Computed values

Compound & Space group & System & Functional & Remark & Result & measured \\
\hline
AlAsGaSb & Pmc2₁ & +1% biaxial strain in the (100) plane & DFT-LDA & - & volume 25.7 Å3/atom & - \\
AgInSn & Amm2 & - & DFT-LDA & - & density of states N(E) averaged over approximately E_F ± 0.2 eV 0.414 states/eV per atom; mean carrier speed at the Fermi energy 9.733 10⁵ m/s & - \\
Ag₄Te₄Ti & I4̄2m & -1.5% biaxial strain in the (110) plane & HISS+SOC & - & calculated band-gap energy 1.57 eV & - \\
Ca₂ClN & R3̄m & - & DD-RSH-CAM & - & calculated band-gap energy 4.47 eV & - \\
CsLi₂P & R3̄m & - & DFT (PBEsol) & - & conduction-band effective mass 0.25 mₑ & - \\
Co₆CrMo₂Zn₃ & Cmmm & - & DFT (PBEsol) & - & density of states N(E) averaged over approximately E_F ± 0.4 eV 0.913 states/eV per atom; G_VRH 107.8 GPa; VRH-averaged elastic modulus E 278.9 GPa; Poisson's ratio (Voigt–Reuss–Hill average) 0.293; longitudinal sound velocity v_l (polycrystalline) 6.238 km s⁻¹; transverse elastic wave velocity in the polycrystal 3.374 km s⁻¹ & - \\
Hf2GeSiO8 & C2/m & - & BEEF-vdW & - & harmonic average of the effective mass of holes over crystal directions 1.848 mₑ & - \\
CaMgSe₂ & P4̄m2 & - & GW (G0W0 from r²SCAN) & - & calculated band-gap energy 4.22 eV & - \\
CsNaSe & P4/nmm & on the lattice of RbNaSe & DFT-LDA & - & calculated band-gap energy 2.29 eV & - \\
ZnGaAlSe3Te & P1 & - & PET-OMAD-S (machine-learned potential) & - & volume 25.1 Å3/atom & - \\
AuHf₆Sn & Pm3̄ & - & HSE06 hybrid DFT & - & density of states N(E) averaged over approximately E_F ± 0.4 eV 0.577 states/eV per atom; maximum zone-centre vibrational frequency of the computational cell 225.5 cm⁻¹ & - \\
S₈SnTiV₂ & P2/m & - & DFT-LDA & - & density of states N(E) averaged over approximately E_F ± 0.4 eV 0.608 states/eV per atom; spin polarization around the Fermi energy 39.81 %; largest single-site spin moment (m_max) 0.858 Bohr magnetons & - \\
Fe₂Ga₂Ge & P3̄m1 & - & AM05 & not the ground state & E_f -0.18 eV per atom & - \\
zinc-blende CdSe & F-43m & - & bond-order (force field) & - & volume 27.6 Å3/atom & CdSe (P63mc): volume = 28.05 Å³/atom (diffraction) \\
Al₄InN₂P₃ & R3m & +3% biaxial strain in the (10-10) plane, other dimensions held & r2SCAN meta-GGA & - & strain-induced change in total energy 23.65 meV/atom; mean in-plane normal stress in the tension-positive convention 6.783 GPa & - \\
InNY₃ & Pm3̄m & - & DFT (PBEsol) & - & resistivity ρ at 300 K 22.7 μΩ cm & - \\
Ga3Al5As4P4 & R3m & - & PET-OMAD-S (machine-learned potential) & - & minimum optical phonon frequency ω_min at the Γ point (imaginary modes negative) 34.68 cm⁻¹; directionally averaged lattice thermal conductivity κ_L at 300 K 23.71 W m⁻¹ K⁻¹; κ_L (⊥ c, 300 K) 28.94 W m⁻¹ K⁻¹; c-axis lattice thermal conductivity at 300 K 13.24 W m⁻¹ K⁻¹; isotopically pure lattice thermal conductivity κ_pure at 300 K, averaged over x, y and z 23.93 W m⁻¹ K⁻¹ & - \\
Mo₅Ta & Cmmm & at 15 GPa & r²SCAN+D3(BJ)-ATM & - & volume 15.1 Å3/atom & - \\
AlCa₂O₆Sb & C2/m & - & DFT (PBEsol) & - & G_VRH 87.40 GPa; VRH-averaged elastic modulus E 224.4 GPa; Poisson's ratio (Voigt–Reuss–Hill average) 0.284; longitudinal sound velocity v_l (polycrystalline) 7.701 km s⁻¹; transverse elastic wave velocity in the polycrystal 4.232 km s⁻¹ & - \\
AuClINa & R3m & - & HSE06 hybrid DFT & - & calculated lowest direct bandgap 3.809 eV & - \\
CuHf₄Sc & P4/mmm & - & HSE03 & - & calculated band-gap energy 0.00 eV & - \\
NiPdTi₄ & Cmmm & - & r2SCAN meta-GGA & - & minimum optical phonon frequency ω_min at the Γ point (imaginary modes negative) 101.3 cm⁻¹ & - \\
Ag₂Ga₂SSeTe₂ & C2 & +0.5% biaxial strain in the (001) plane & GW (G0W0 from r²SCAN) & - & calculated band-gap energy 1.44 eV & - \\
BaCaGaPt & R3m & - & HSE06 hybrid DFT & doubtful: it includes the strain energy of another functional's geometry & E_f -0.71 eV per atom & - \\
CaNi₄O₈ & R3̄m & +1% biaxial strain in the (0001) plane & r2SCAN meta-GGA & - & strain perpendicular to the (0001) plane -0.669 % & - \\
Rh₂SnY & I4/mmm & - & DFT (PBEsol) & - & bulk modulus K 154 GPa & - \\
CdFr₂H₄ & I4/mmm & +3.6% shear strain between [001] and [110] & PET-MAD-S 1.6+D3(BJ) (machine-learned potential) & doubtful: it relaxed to a cell whose proportions differ from the given one's by over 8% & minimum optical phonon frequency ω_min at the Γ point (imaginary modes negative) -62.34 cm⁻¹ & - \\
AgRuTiY & P4mm & - & vdW-DF2 & - & volume 20.2 Å3/atom & - \\
BaO₄Zn₃ & Cmmm & - & r2SCAN meta-GGA & without LO-TO splitting & highest phonon wavenumber at q = 0 (without LO–TO splitting) 601 cm⁻¹ & - \\
YGaN2 & I-42d & - & HSE06 hybrid DFT & - & calculated lowest direct bandgap 3.611 eV & - \\
CdLi₂Se₄Si & I4̄ & - & DFT (PBEsol) & - & harmonic average of the effective mass of holes over crystal directions 0.944 mₑ; G_VRH 13.84 GPa; VRH-averaged elastic modulus E 36.79 GPa; C11 48.64 GPa; C12 25.49 GPa & - \\
Bi₃GaMn₂ & P4̄m2 & - & r²SCAN+rVV10 & - & magnetic moment per atom 1.22 μB/atom & - \\